| compound | space group | system | method | volume [Å³ per atom] | observed |
|---|---|---|---|---|---|
| Co2Si | Fm-3m | -2% biaxial strain in the (001) plane | DFT-PBEsol | 11.6 | unstrained Co2Si (Pnma): volume 10.89 Å³/atom (diffraction) |